## ZrTa3C3Si (R3m, no. 160)
hybrid DFT (HSE06) results
electronic density of states near the Fermi level (within about 0.2 eV): 0.417 states/eV per atom

## Hg3Zn4Te7 (R3m), R3m order with 14% unlike pairs
hybrid DFT (HSE06) results
calculated energy band gap: 0.63 eV

## Ge6Si5C3 (Cm, no. 8), +1% uniaxial strain along [001]
DFT (r2SCAN) results
average volume per atom: 16.7 Å³ per atom

## IrPb (Cmcm, no. 63)
DFT-PBEsol results
average volume per atom: 20.7 Å³ per atom
expt.: IrPb (P63/mmc): volume 19.21 Å³/atom (diffraction)

## YP5 (P21/m, no. 11), +2% uniaxial strain along [100]
DFT (r2SCAN) results
average volume per atom: 20.7 Å³ per atom

## PdAu6Ga (I4/mmm, no. 139)
hybrid DFT (HSE06) results
softest optical mode frequency at q = 0 (negative if unstable): 45.04 cm-1

## CBr3F3Ge (C2/m, no. 12)
SOGGA11 results
hole effective mass mh* harmonically averaged over directions: 2.712 m₀

## CaIrO3 (P6322, no. 182), +1.5% biaxial strain in the (0001) plane, other dimensions held
DFT-PBEsol results
electronic density of states near the Fermi level (within about 0.2 eV): 0.563 states/eV per atom
strain energy per atom: 3.887 meV per atom
mean in-plane stress (negative in compression): 3.120 GPa